crystal & space group & system & method & remark & result & expt. \\
\hline
YReOs₂Si₂ & No. 65 & - & DFT-PBE & - & V/N 16.5 A^3/atom & - \\
W2Mo2Se7Te & Pm & +0.75% biaxial strain in the (100) plane & HSE06@PBE & - & theoretical lowest direct bandgap 1.685 eV & - \\
Sn₃GeSi₂N₈ & No. 6 & +0.8% biaxial strain in the (010) plane & PBE+D3(BJ) & - & ΔE vs. the undeformed cell 1.751 meV per atom; average in-plane stress (tensile positive) 2.393 GPa & - \\
Ca₃Gd₂In₂Sb₆ & No. 55 & - & PBE+U & - & enthalpy of formation -0.76 eV atom⁻¹ & - \\
BaHgO2 & P3121 & - & vdW-DF2 & - & V/N 21.6 A^3/atom & BaHgO2 (P6322): volume = 20.59 Å³/atom (diffraction) \\
ordered SnS₀.₇₅Se₁.₂₅ & No. 8 & - & GW (G₀W₀@PBE) & - & theoretical lowest direct bandgap 1.229 eV & - \\
PtNi₃SiGe₃ & No. 6 & +1.6% biaxial strain in the (001) plane, other dimensions held & DFT-PBEsol & - & mean nearest-neighbor separation 2.371 Å; distance from nickel to the closest atom in its first coordination shell 2.334 Å; first-shell Ni bond distance (max.) 2.902 Å & - \\
NaPSSe & R3m & - & PET-OMAD-S+D3(BJ) (machine-learned potential) & - & elastic constant C44 34.59 GPa; Poisson's ratio (Hill) 0.238; longitudinal sound speed in the polycrystalline material 5.357 km/s; polycrystalline transverse sound velocity 3.140 km/s; Debye temperature derived from elastic moduli 390.0 K & - \\
Heusler ScAg₂In & - & - & PET-OMat-S (machine-learned potential) & - & Hill-averaged shear modulus G_H 25.86 GPa; Hill Young's modulus E_H 70.15 GPa; elastic constant C11 91.57 GPa; elastic constant C12 76.34 GPa; elastic constant C44 54.86 GPa; Poisson's ratio (Hill) 0.356 & - \\
Hf₂Ta₃C₅ & No. 166 & +1% uniaxial strain along [1-100], other dimensions held & PW91 & - & density of states N(E) averaged over approximately E_F ± 0.2 eV 0.257 states/eV per atom & - \\
AsSbSe₂Te & - & sheet & optB86b-vdW & doubtful & ionization potential (IP) 5.65 eV & - \\
CuFe & No. 187 & on the lattice of NiFe & DFT-PBEsol & - & density of states N(E) averaged over approximately E_F ± 0.2 eV 0.824 states/eV per atom; avg. Fermi velocity v_F 3.607 10⁵ m/s; spin polarization P close to the Fermi level -34.07 %; largest on-site spin moment 2.189 μB & unstrained Fe0.5Cu0.5 (alloy, Fm-3m): ordered moment = 2.35 μB (for Fe, low-temperature saturation magnetization) \\
ScGaAl₂N₄ & No. 6 & +1.6% biaxial strain in the (001) plane, other dimensions held & DFT-PBE & - & effective mass of electrons 0.29 m0 & - \\
wurtzite aluminium arsenide & - & - & RPBE & without LO-TO splitting & highest phonon wavenumber at q = 0 (without LO–TO splitting) 343 cm^-1 & AlAs (zinc blende, F-43m): highest zone-centre phonon = 363 cm⁻¹ (Raman) \\
ordered Ta₀.₅Nb₀.₅N & No. 59 & at 10 GPa & optB88-vdW & - & theoretical energy gap 0.00 eV & - \\
gallium sesquioxide (Ga₂O₃) & No. 160 & - & DFT-PBEsol & - & V/N 10.3 A^3/atom & Ga2O3 (C2/m): volume = 10.44 Å³/atom (273 K, diffraction) \\
CsKSn2I6 & P4/mmm & - & DFT-PBEsol & - & lattice constant a 6.148 Å; unit-cell edge length c 12.30 Å; mass density 4.182 g cm⁻³; mean nearest-neighbor separation 3.323 Å & - \\
sodium hydride (NaH) & No. 225 & -0.5% biaxial strain in the (001) plane & HSE06@PBE & - & theoretical energy gap 4.86 eV & - \\
wurtzite GaP & P63mc & +3% biaxial strain in the (11-20) plane & PBE+D3(BJ) & - & V/N 21.6 A^3/atom & unstrained GaP (F-43m): volume = 20.24 Å³/atom (diffraction) \\
potassium hexabromoselenate(IV) (K₂SeBr₆) & No. 225 & +0.75% biaxial strain in the (001) plane & DFT-PBE & - & theoretical lowest direct bandgap 1.939 eV & - \\
ordered Hf₀.₅Zr₀.₅ & No. 164 & - & optB86b-vdW & - & enthalpy of formation 0.00 eV atom⁻¹ & - \\
PbSi₂CGe₂ & No. 156 & - & DFT-PBEsol & - & enthalpy of formation 0.26 eV atom⁻¹ & - \\
chromium silicon tritelluride (CrSiTe₃) & - & sheet & hybrid DFT (HSE06) & - & net magnetic moment μ 0.60 μ_B/atom & - \\
Hg₂Zn₂SeSTe₂ & No. 25 & - & PET-OMAD-S (machine-learned potential) & - & enthalpy of formation -0.33 eV atom⁻¹ & - \\